Simulation summary

r2SCAN gives orthorhombic Lu13Ni2Al4 (#71) (treated as non-magnetic) a formation energy of -0.13 eV atom⁻¹. PBE predicts that monoclinic Ta3IrB6 (#11) (treated as non-magnetic) has a formation energy of -0.54 eV atom⁻¹. r2SCAN gives hexagonal SrRh3Ga2 (#191) a magnetization M of 0.00 Bohr magnetons per atom. r2SCAN gives GdTeI6 (P1) a theoretical density of 4.65 g/cm3 and an energy of cohesion of 2.53 eV atom⁻¹. r2SCAN gives rhombohedral LaRe2Ni9 (#166) a theoretical density of 11.30 g/cm3, an energy above the convex hull of competing phases of 141 meV atom⁻¹, an energy of cohesion of 5.08 eV atom⁻¹ and a density of states at the Fermi level of 0.78 per eV per atom. HSE06 gives CsSrThF7 (Amm2) a formation energy of -3.94 eV atom⁻¹. r2SCAN predicts that NaPd4Si4 (I422) has an average volume per atom of 17.5 A^3/atom. evGW0 from r²SCAN gives orthorhombic CaB4O7 (#31) an evGW0 direct band gap of 11.51 eV. r2SCAN gives Na2S (P63/mmc) an average volume per atom of 20.1 A^3/atom. Experimentally, Na2S (Fm-3m) has a volume of 23.39 Å³/atom (diffraction). r2SCAN predicts that tetragonal Mn2Co2C (#123) has a theoretical density of 7.08 g/cm3, an energy of cohesion of 4.68 eV atom⁻¹ and a density of states at the Fermi level of 0.42 per eV per atom. r²SCAN+rVV10 gives tetragonal NaVF4 (#109) a maximum local magnetic moment of 1.49 μ_B, a magnetisation μ0M of 0.00 T and an energy gain of the FM state over the most stable alternative spin configuration of -49 meV per magnetic atom. r2SCAN predicts that hexagonal CsGdPt4Ga2 (#187) has a modulus of rigidity (G) of 22 GPa and a Young's modulus E of 58 GPa. r²SCAN+rVV10 predicts that monoclinic K2V4O11 (#12) has a theoretical density of 3.43 g/cm3, an energy above the convex hull of competing phases of 18 meV atom⁻¹ and an energy of cohesion of 5.66 eV atom⁻¹. r2SCAN gives tetragonal Li2TiO3 (#129) an average volume per atom of 11.5 A^3/atom. In the lab, Li2TiO3 (C2/c) shows a volume of 8.86 Å³/atom (diffraction). r²SCAN+rVV10 predicts that LaFeI3Cl3 (R3) has a maximum local magnetic moment of 3.86 μ_B, a magnetisation μ0M of 0.00 T and an energy gain of the FM state over the most stable alternative spin configuration of -13 meV per magnetic atom. r²SCAN+rVV10 predicts that TlHgF2 (I4/mmm) has a theoretical density of 9.73 g/cm3, an energy above the convex hull of competing phases of 13 meV atom⁻¹ and an energy of cohesion of 2.84 eV atom⁻¹. r²SCAN+rVV10 gives La2CuAuSe4 (P2/c) a formation energy of -1.51 eV atom⁻¹. HSE06 predicts that tetragonal Na4Hg3O4 (#123) has a computed band gap of 0.90 eV. r²SCAN+rVV10 gives tetragonal Fr4TlIBr4 (#99) an average volume per atom of 40.1 A^3/atom. r2SCAN predicts that tetragonal Cs2Np3O11 (#99) has a formation energy of -2.67 eV atom⁻¹. r2SCAN gives orthorhombic NaBa2Nb3O10 (#38) an average volume per atom of 14.4 A^3/atom. r2SCAN predicts that monoclinic FeRuO3F2 (#5) has a computed band gap of 0.76 eV. HSE06 predicts that orthorhombic Sb3AsS6 (#26) has a computed minimum direct band gap of 1.48 eV. r2SCAN gives orthorhombic LiMo3AsS5 (#36) an average volume per atom of 18.5 A^3/atom.